crystal	space group	case	measured	method	cell volume per atom [Å³ per atom]
NiCu	Pmmn	-	-	DFT (r2SCAN)	10.9
V$_3$Hf$_3$C$_2$N$_4$	P3m1, #156	-	-	MACE-MPA-0 (machine-learned potential)	10.4
Ge$_2$SeTe	R3m, #160	uniaxial strain ∥ [1$\bar{1}$00]: +1.5%	-	DFT-LDA	24.9
Ga$_2$MgS$_3$Se	P1, #1	-	-	DFT (r2SCAN)	23.1
GaInZnSe$_2$STe	P1, #1	-	-	WC	26.4
HgMgS2	P3m1	-	-	DFT-LDA	23.3
CoNiFe	Imm2	-	-	DFT (r2SCAN)	11.1
Ni$_2$P	Fm$\bar{3}$m, #225	-	Ni2P (P-62m): volume = 11.17 Å³/atom (diffraction)	PET-OMat-S (machine-learned potential)	12.0
TaZrHf$_2$Se$_2$Te$_6$	P1, #1	-	-	r2SCAN+D3(BJ)	28.5
thortveitite-type In$_2$Ge$_2$O$_7$	C2/m, #12	-	volume = 12.54 Å³/atom (diffraction)	hybrid DFT (HSE06)	13.0
Ir$_2$CoScB$_2$	Cccm, #66	(010) in-plane biaxial strain of -2%	-	PET-OMat-S (machine-learned potential)	11.9
Ga$_2$InNPAs	P1, #1	-	-	hybrid DFT (HSE06)	19.1